Calculated properties

[r²SCAN] Ba3Si4S (I4/mcm): density = 3.90 g/cm³, energy above competing phases = -29 meV/atom, cohesive energy = 4.44 eV/atom
[HSE06] Mg3ZnTe4 (Pmn21): volume = 32.6 Å³/atom
[r²SCAN] Sn2Ta(111) slab (Fddd, #70): surface energy = 1.22 J/m2
[r²SCAN+rVV10] scandium tantalate(11-1) slab (P2_1/c, #14): semilocal ionisation energy = 7.74 eV, semilocal electron affinity = 4.59 eV
[HSE06] Ga3InSe5 (C2, #5): calculated band gap = 2.19 eV
[r²SCAN+rVV10] MgBiBa2O6 (Fm-3m, #225): volume = 14.3 Å³/atom
[RPBE] Sn5Ir6B2(10-10) slab (P-62m, #189): adsorption energy of H by RPBE = -0.47 eV, adsorption energy of O by RPBE = 0.79 eV, adsorption energy of H less that of O by RPBE = -1.26 eV
[r²SCAN+rVV10] indium selenide chloride (P2_1/c, #14): calculated band gap = 2.40 eV
[r²SCAN] GaPtNi2 (P4/mmm, #123): largest atomic moment = 0.52 μB, magnetisation = 0.23 T
[r²SCAN] Na2Ti3O7 (P21/m): net magnetic moment = 0.00 μB/atom
[r²SCAN] Al5Be10Au16Cu4Ir10 (I4/m, #87): volume = 13.6 Å³/atom
[r²SCAN] ZrNb4O8 (P-6m2): volume = 12.3 Å³/atom
[r²SCAN] WPt2 (P63/mmc): net magnetic moment = 0.00 μB/atom
[r²SCAN+U] FeInV2O8 (C2/m): volume = 12.7 Å³/atom
[r²SCAN] TcZr(221) slab (Pm-3m, #221): surface energy = 2.55 J/m2
[r²SCAN] Ta36Si17C18Sb (P-6m2, #187): formation energy = -0.55 eV/atom
[DD-r²SCANH with spin-orbit coupling] MgSnN2 (P-4m2): calculated band gap = 2.43 eV; vs measured: MgSnN2 (alloy, Fm-3m): band gap 2.3 eV
[HSE06] InB3O5 (P2_12_12_1, #19): net magnetic moment = 0.00 μB/atom
[r²SCAN+rVV10] bcc cesium(110) slab: surface energy = 0.09 J/m2
[r²SCAN] epsilon-dititanium nitride: net magnetic moment = 0.00 μB/atom
[HSE06] Ga3MnO6 (P-1, #2): largest atomic moment = 3.32 μB, magnetisation = 0.00 T, lead of parallel spins over the best other order = -17 meV per magnetic atom
[r²SCAN+rVV10] SnGeO3 (R-3): bulk modulus = 48 GPa
[r²SCAN+rVV10] Sr12Tl6NaCsO16 (P3m1, #156): shear modulus = 21 GPa, Young's modulus = 53 GPa
[GGA-PBEsol] Re3VC2 (P6_3/mmc, #194): net magnetic moment = 0.00 μB/atom
[HSEsol] Al16PdPb7Se16S16 (P2, #3): density = 4.69 g/cm³
[r²SCAN+rVV10] boron monoselenide (C2/m, #12): volume = 16.6 Å³/atom
[the study of doping limits (r²SCAN, against HSE06's band edges)] Bi3SbO8 (P-1): p-type doping limit above the valence-band top = 0.74 eV, n-type doping limit below the conduction-band bottom = 0.20 eV
[HSE06] Ni2SbTe2 (P6_3/mmc, #194): calculated band gap = 0.00 eV
[r²SCAN] InPdSb (Aem2, #39): formation energy = -0.38 eV/atom
[r²SCAN+rVV10] SnCa2Te3(01-12) slab (P-3m1, #164): surface energy = 0.52 J/m2
[r²SCAN] Ir6Ba3RbO19 (P2_1, #4), V_O^{0} defect: change of the net moment by a vacancy = 0.19 μB
[r²SCAN] YDy3N4 (P6_3/mmc, #194): density = 7.69 g/cm³, energy above competing phases = 105 meV/atom